Computed values

monoclinic ordered Ga₀.₂₅Al₀.₇₅P₀.₂₅Sb₀.₇₅ (space group Cm) by r²SCAN => lowest optical phonon at the zone centre (negative if imaginary) 53.57 cm⁻¹
tetragonal ordered In₂Sn₀.₅Ge₀.₅S (space group I4̄) by LDA => bulk modulus 50 GPa
δ′-Ti2N (space group I41/amd), -3% biaxial strain in the (100) plane, other dimensions held by GGA-PBEsol => density of states within about 0.2 eV of the Fermi level 0.430 states/eV per atom, energy relative to the unstrained cell 34.31 meV/atom, mean in-plane stress, positive in tension -15.94 GPa
trigonal Hg₂Cd₄S₃Se₃ (space group P3m1) by SOGGA => volume 26.4 Å³ per atom
monoclinic TaAu₅ (space group C2/m) by LDA => density of states within about 0.2 eV of the Fermi level 0.442 states/eV per atom
tetragonal SrMgSb (space group I4/mmm) by PET-OMat-S (machine-learned potential) => energy of formation -0.72 eV per atom
tetragonal MoFe₈ (space group I4/mmm) by GGA-PBEsol (remark: doubtful) => bulk modulus 226 GPa
Ti3Pt2CoAl3 (space group P-62m) by HISS => theoretical band gap 0.00 eV
tetragonal YRh₂Sn (space group I4/mmm), +4.5% shear deformation between [110] and [001] by LDA+SOC => density of states within about 0.2 eV of the Fermi level 0.449 states/eV per atom, mean Fermi velocity 4.782 10⁵ m/s
trigonal Hg₂PtCu₃ (space group P3̄m1) by HSE => theoretical band gap 0.00 eV
BaCdPH (space group P63mc) by GGA-PBEsol => volume 22.2 Å³ per atom
monoclinic Sr₂Ca₄TeSe₂S₃ (space group C2) by GGA-PBEsol => energy of formation -2.03 eV per atom
orthorhombic Ba₂ZnO₃ (space group Pnma) by r²SCAN (remark: doubtful) => hole mass (harmonic mean over directions) 1.562 m_e
monoclinic Cd₃In₂GaP₃Se₃ (space group Cm) by r²SCAN+SOC => energy of formation -0.55 eV per atom
trigonal AuAgCl₆ (space group P312) by LDA => lowest optical phonon at the zone centre (negative if imaginary) 61.35 cm⁻¹
rhombohedral In₄Al₃As₂Bi₅ (space group R3m) by GGA-PBEsol => volume 32.5 Å³ per atom
tetragonal AgGaS₂, under biaxial strain of -1.5% in the (001) plane by GGA-PBEsol => volume 20.8 Å³ per atom [measured: unstrained AgGaS2 (I-42d): volume 21.30 Å³/atom (diffraction)]
monoclinic NaTlFe₂O₄ (space group C2) by GGA-PBEsol => theoretical smallest direct gap 1.112 eV
HgTlAlSeTe3 (space group P1) by mBEEF => theoretical band gap 0.92 eV
tetragonal ordered K₀.₅Cs₀.₅AlSi (space group P4mm) by r²SCAN => density of states within about 0.2 eV of the Fermi level 0.104 states/eV per atom
triclinic BeAl₂Te₃Se (space group P1) by r²SCAN => volume 27.5 Å³ per atom
orthorhombic WCu₄Al (space group Cmmm) by HSE => density of states within about 0.2 eV of the Fermi level 0.389 states/eV per atom
monoclinic Au₂HgGeS₂Se₂ (space group C2) by PET-OMat-S+D3(BJ) (machine-learned potential) => bulk modulus 23 GPa
rhombohedral La₂RuCu₃ (space group R3̄m) by SevenNet-0 (machine-learned potential) => volume 18.4 Å³ per atom
triclinic ScBi₂SbS₆ (space group P1), under uniaxial strain of +2.4% in the [001] direction by r²SCAN => lowest optical phonon at the zone centre (negative if imaginary) 36.61 cm⁻¹, mean electronic relative permittivity 8.836, long-wavelength refractive index (mean over directions) 2.973
rhombohedral InAl₃BAs₅ (space group R3m) by PET-OMat-S (machine-learned potential) (remark: without LO-TO splitting) => top optical phonon 607 cm⁻¹
TaRe3 (space group P2/m) by GGA-PBEsol => bulk modulus 338 GPa
orthorhombic KAlH₂ (space group Cmcm) by PET-OMat-S (machine-learned potential) => energy of formation -0.20 eV per atom
trigonal RbCdYCl₆ (space group P312) by r²SCAN-L (remark: doubtful) => hole mass (harmonic mean over directions) 6.754 m_e
rhombohedral ordered In₀.₈Ga₀.₂P₀.₈Sb₀.₂ (space group R3m) by SevenNet-l3i5 (machine-learned potential) (remark: without LO-TO splitting) => top optical phonon 340 cm⁻¹
monoclinic H₄CuO₂Br₂ (space group C2/m) by GGA-PBEsol (remark: not the ground state) => mean distance from the Cu site to its 2 nearest neighbours 1.910 Å
tetragonal LaRuBN (space group P4/nmm) by LDA => theoretical band gap 0.00 eV